With MACE-MPA-0 (machine-learned potential), we obtain for a neutral antimony monovacancy (V_{Sb}) in Al₂AsSb in No. 115 (32-atom host supercell, chemical potentials taken from the elemental phases) a formation enthalpy of 2.51 eV.
With r2SCAN, we obtain for TiTaSi₄ in No. 38 a DOS near E_F (about ±0.4 eV) of 0.389 states/eV per atom.
With PBE, we obtain for the (11-20) surface of NiCu2Al in P3m1 (6.7 Å film) a DOS near E_F (about ±0.2 eV) of 0.626 states/eV per atom.
Calculations on the wurtzite mercury selenide(112̄0) surface in No. 186 (6.5-Å-thick slab) with PBEsol yield a γ_surf of 0.18 J/m2.
With PBE, we obtain for the indium antimonide-I(110) surface (4.7-Å-thick slab) a mean NN distance of 2.827 Å, a slab thickness d between the centres of the outermost atoms of 2.988 Å and a separation of the closest pair of atoms of 2.827 Å.
With HSE06, we obtain for lanthanum oxyiodide in No. 129 a theoretical band-gap energy of 4.56 eV. In experiments on it, the band gap is 4.82 eV (powder, diffuse reflectance).
Calculations on silicon replacing antimony (Si_{Sb}) (site 2 of 2) in a sheet of BiSb₃O₄Br₄ (1 out of 6) with HSE03 (remark: doubtful) yield a net magnetic moment of the simulation cell (spin only) of 0.500 μB and a largest local magnetic moment (spin contribution) of 0.076 μB.
With LDA, we obtain for a sheet of ScBiSb₂Te₆ in No. 6 (number of layers: 1) a direction-averaged hole mass m_h (harmonic mean) of 0.884 m0.
Calculations on Mg2SiO4 in P-3m1 with PBEsol yield a theoretical widest band gap in the vicinity of the Fermi level of 4.697 eV and a theoretical gap between the highest occupied and lowest unoccupied levels of 4.697 eV. In the lab, Mg2SiO4 (forsterite, Pnma) shows an optical gap of 7.5 eV (single crystal, onset of absorption, possibly excitonic, band gap may be higher, optical transmission).
Calculations on a neutral tin monovacancy (V_{Sn}) in cassiterite (tin dioxide) (24-atom host supercell) with r2SCAN+rVV10 yield a net magnetic moment of the simulation cell (spin only) of 4 μB and a largest local magnetic moment (spin contribution) of 0.593 μB.
Calculations on IrPdGe in No. 129 with r2SCAN yield a lattice parameter a of 3.891 Å and a cell length c of 6.256 Å.
Calculations on chlorine replacing sulfur (Cl_{S}) in WMoSTe₃ in No. 156 (at a (0001) biaxial strain of +2.4% (ordered structure's axes), site fraction 1/4) with rev-vdW-DF2 yield a theoretical gap between the highest occupied and lowest unoccupied levels of 0.000 eV.
Calculations on a (100) film of MgZnF₄ (~13 Å thick ({110} of the parent tetragonal lattice)) with PBE+U yield an ionization energy of 9.02 eV.
With PBE, we obtain for a neutral tin monovacancy (V_{Sn}) (next to 4 Sn) in Sn₃Ge₅ in No. 156 (32-site supercell, μ_Sn at the Sn-rich limit) a formation enthalpy of 0.50 eV.
Calculations on ScAlIn₂O₆ in No. 146 with PBEsol yield a ΔH_f of -2.47 eV atom⁻¹.
With RPBE, we obtain for the NbMo(110) surface in No. 221 (9.1-Å-thick slab) (remark: doubtful: it includes the strain energy of another functional's geometry) a γ_surf of 2.49 J/m2.
With PBE, we obtain for the Nb₂AsP(010) surface in No. 44 (5.1-Å-thick slab) (remark: doubtful: it includes the strain energy of another functional's geometry) a γ_surf of 2.51 J/m2.
With LDA, we obtain for the (11-20) surface of VSiC2 in R3m (9.2 Å film) a work function φ of 4.77 eV.
Calculations on a neutral selenium-on-gallium antisite defect (Se_{Ga}) (site 3 of 3) in a sheet of AlGa₅Se₆ (36-atom host supercell) with HSE06@PBE (remark: doubtful) yield an E_vac − E_CBM of 4.93 eV.
With PBEsol, we obtain for NaLiAl₂O₄ in No. 12 a volume per atom of 8.9 Å3/atom.
Calculations on zincblende magnesium selenide with PBEsol yield a volume per atom of 26.1 Å3/atom.
Calculations on germanium replacing phosphorus (Ge_{P}) (site 3 of 4) in In₅P₄As in No. 8 (1 out of 12) with rSCAN (remark: doubtful: it includes the strain energy of another functional's geometry) yield a ΔE_sub of 1.54 eV.
Calculations on Ga3AlP3Sb in Pmm2 with PET-OMat-S (machine-learned potential) yield a G_H of 40.56 GPa, a Young's modulus (Voigt–Reuss–Hill average) of 101.0 GPa and a highest Γ-point phonon frequency of the simulation cell of 408.9 cm-1.
With LDA, we obtain for the alpha-gallium oxide(0001) surface (4.5-Å-thick slab) (remark: doubtful: it includes the strain energy of another functional's geometry) a γ_surf of 1.26 J/m2.